DFT results

Formula	Space group	System	Theory	Remark	Result	measured
phenacite-type germanium nitride	-	neutral V_Ge center, supercell size: 28 atoms	GGA-PBEsol	-	average outward displacement of the defect's nearest neighbors 0.022 angstrom; maximum atomic displacement in the host lattice 0.238 angstrom	-
Sb2Te3	Pnma	sheet, 1 layer	PBE+D3(BJ)	-	cleavage energy Ecl 0.46 J m-2	-
SbTe	No. 164	As_Sb center (site 1 of 3), 16.7% As-doped	PBE+D3(BJ)	-	unit-cell edge length a 4.250 angstrom; c lattice constant 23.08 angstrom; average nearest-neighbor distance at the 6-coordinate dopant site 2.938 angstrom; relative change in volume per atom -3.163 %	-
Ge₃Si₃N₈	No. 6	neutral V_Si center (site 3 of 3), supercell size: 28 atoms	GGA-PBE	-	average outward displacement of the defect's nearest neighbors 0.138 angstrom; maximum atomic displacement in the host lattice 0.270 angstrom	-
rock-salt TiC	Fm-3m	(001) surface, 12.9 Å film	r²SCAN	-	surface energy γ 1.79 J m-2	TiC (Fm-3m): mean surface energy 1.19 J/m² (polycrystal)
dimolybdenum nitride	No. 166	-	PET-OMAD-S (machine-learned potential)	-	formation energy per atom -0.47 eV per atom	Mo2N (phase not stated): formation enthalpy -19.5 kcal/mol, or -0.282 eV/atom (298.15 K, combustion calorimetry)
AgCu	P4/nmm	(110) surface, 4.0 Å film	GGA-PBEsol	doubtful: the k-mesh, or the interpolation on it, may be too coarse	density of states within about 0.2 eV of the Fermi energy 0.276 states/eV per atom	-
Sn3Si2Ge	I-4m2	-	optB86b-vdW	doubtful: it includes the strain energy of another functional's geometry	mixing energy relative to SnGe and SnSi in the I-4m2 structure 13.45 meV atom⁻¹	-
Si₅CGe₄	No. 44	(100) surface, film thickness 7.5 Å	GGA-PBE	-	calculated band gap 0.00 eV	-
CdMg₂K₃F₉	No. 164	-	PET-MAD-S 1.6 (machine-learned potential)	-	formation energy per atom -3.30 eV per atom	-
TaHfN₂	No. 187	(11-20) surface, film thickness 6.1 Å	vdW-DF2	-	density of states within about 0.2 eV of the Fermi energy 0.453 states/eV per atom	-
ScLiS₂	No. 166	(11-20) surface, film thickness 7.4 Å	HSE	-	calculated minimum vertical band gap 3.086 eV	-
PtPb	P63/mmc	(10-10) surface, 7.5 Å film	GGA-PBEsol	-	avg. NN distance rNN 2.749 angstrom; slab thickness between the outermost nuclei 5.877 angstrom; closest atom–atom distance 2.719 angstrom	-
Mo₂WTaSe₈	No. 25	Sb_Se center (next to 1 Mo and 2 W), on 1 of 16 sublattice sites	rev-vdW-DF2	doubtful	density of states within about 0.4 eV of the Fermi energy 0.421 states/eV per atom	-
GeSiCSn	No. 156	(11-20) surface, film thickness 7.4 Å	AM05	doubtful: it includes the strain energy of another functional's geometry	surface energy γ 0.89 J m-2	-
scandium monoselenide	No. 139	I_Se center, (001)-oriented, in-plane biaxial strain of -1.6%, 1 of 16 sites doped	r²SCAN	doubtful: it includes the strain energy of another functional's geometry	substitution energy 2.88 eV	-
GaIn₃Se₄	No. 156	neutral Ga_Se center (site 2 of 4), supercell size: 32 atoms	rev-vdW-DF2	doubtful: the moment doesn't fit the electron count, so bands are partly filled on this k-mesh	M_tot per cell 0.556 μB; highest spin moment of any atom 0.081 μB	-
Ga13C2	R-3m	(11-20) surface, 7.6 Å film	r²SCAN	doubtful: it includes the strain energy of another functional's geometry	surface energy γ 1.12 J m-2	-
wurtzite SiGe	No. 186	-	PET-MAD-S 1.6 (machine-learned potential)	-	volume per atom 21.4 A^3/atom	-
Mo₃NbS₄Se₄	No. 6	neutral V_S center (site 1 of 4), relative to the pure elements, supercell of 24 atoms	r2SCAN+D3(BJ)	-	defect formation energy 3.07 eV	-
In₂ZnMg₃	No. 189	(010) surface, film thickness 9.9 Å	r²SCAN	-	surface energy γ 0.60 J m-2	-
1T-VTe2	P-3m1	sheet, 2 layers	optB86b-vdW	-	vacuum work function 4.79 eV	VTe2 (P-3m1): work function 4.7 eV (film, 1 layer, (001) face, 300 K, synchrotron photoemission)
Zn₃MgS₄	No. 31	(100) surface, film thickness 7.7 Å	GGA-PBEsol	-	VBM depth below vacuum 6.21 eV	-
FeNi	No. 166	neutral V_Fe center, Ni-rich case, periodic cell with 32 atoms	GGA-PBE	-	defect formation energy 1.73 eV	-